Calculated properties

According to r2SCAN meta-GGA, scandium platinum arsenide (Sc5Pt2As) [I4/mcm] has a DOS at the Fermi level of 0.66 per eV per atom.
According to r2SCAN+SOC, sodium lead yttrium fluoride (NaPbYF6) [P4_2nm] has a valence-band spin-splitting energy of 0.00 meV, a k-linear spin-splitting coefficient of the valence band of 0.08 eV Å, a spin splitting of the conduction band of 18 meV and a spin-splitting coefficient α for conduction electrons of 0.18 eV Å.
At the r2SCAN+U+rVV10 level, thallium silver manganese bromide (Tl2AgMnBr6) [C2/m] shows a plasma energy ħω_p of 1.62 eV, an rms electron group velocity at EF of 4.52 ×10⁵ m/s, a product of electrical resistivity ρ and carrier mean free path λ of 92.8 ×10⁻¹⁶ Ω m², a minimum plasma frequency of 1.38 eV, a plasma frequency along the direction where it is highest of 1.78 eV and a best-axis ρλ of 78.9 ×10⁻¹⁶ Ω m².
At the r2SCAN meta-GGA level, yttrium scandium silver nitride (YSc2AgN) [P4/mmm] shows a minimum Sc–N interatomic distance of 2.21 Å, a minimum Y–N interatomic distance of 2.42 Å and a minimum Y–Ag interatomic distance of 3.12 Å.
At the r2SCAN+rVV10 shifted to the HSE06 gap level, cesium lead sulfide (Cs6PbS4) [P6_3mc] shows a no(589 nm) of 2.27 and a RI at 589 nm (along c) of 2.18.
According to r2SCAN meta-GGA, HoAl2 [Fd-3m] has an incompressibility of 88 GPa.
According to r2SCAN meta-GGA, silver zirconium nitride (AgZr6N4) [Cmcm] has a minimum Zr–N interatomic distance of 2.20 Å and a minimum Ag–Zr interatomic distance of 2.76 Å.
According to r2SCAN meta-GGA, LaMgPt2Ga2 [P-3m1] has a Fermi-level density of states g(EF) in the presence of SOC of 0.58 per eV per atom.
According to r2SCAN+rVV10, C28H24N6 [P-1] has an electron density-of-states effective mass of 4.3 m₀, an effective density of states at the conduction band edge at room temperature of 2.2e+20 cm⁻³, an energy separation between the two lowest conduction bands of 0.05 eV, a hole mass of 8.7 m₀, a m*_DOS,h of 8.8 m₀ and an effective density of states in the valence band at room temperature of 6.6e+20 cm⁻³.
According to HSE06 hybrid DFT, La3LiMnO8Sr [Amm2] has a max abs(m) in Mn atomic spheres of 2.54 μ_B. In experiments on La3LiMnO8Sr (alloy, I4/mmm), the ordered moment is 2.3 μB (for Mn, 2 K, neutron powder diffraction).
According to r2SCAN meta-GGA, Ce5Mn2B6 [R-3m] has a magnitude of e²qQ/h at the B site of 0.495 MHz and a max. NQR freq. (B) of 0.248 MHz.
At the r2SCAN meta-GGA level, cesium silver mercury fluoride (CsAg2Hg2F7) [I4/mmm] shows a cell volume per atom of 17.9 A^3/atom.
According to r2SCAN meta-GGA, tin-119 Mössbauer spectra of Pd-Rh-Sn compound Pd2RhSn [I-4m2] has a Sn isomer shift relative to CaSnO3 or SnO2 of 1.45 mm/s, a Sn quadrupole splitting of -0.01 mm/s, a Vzz at the Sn nucleus of 0.12 ×10²¹ V/m² and a Sn quadrupolar asymmetry parameter ηQ of 0.00.
According to r2SCAN meta-GGA, the Ru-Sn compound RuSn [Pm-3m] has a cell volume per atom of 16.5 A^3/atom.
According to r2SCAN+rVV10, La3PtNTe [P21/m] has a C44 of 23.0 GPa, a C55 of 16.8 GPa, a C66 of 16.7 GPa, a C15 of -1.1 GPa, a C25 of -0.6 GPa and a C35 of -0.2 GPa.
At the r2SCAN meta-GGA level, K3GdNb2O8 [P-3m1] shows a Nb 4d electron count per atom (filled states) of 2.7, a normalized first moment of the occupied Nb 4d projected density of states about the VBM of -2.57 eV, an O 2p electron count per atom (filled states) of 4.9 and a normalized first moment of the occupied O 2p projected density of states about the VBM of -1.40 eV.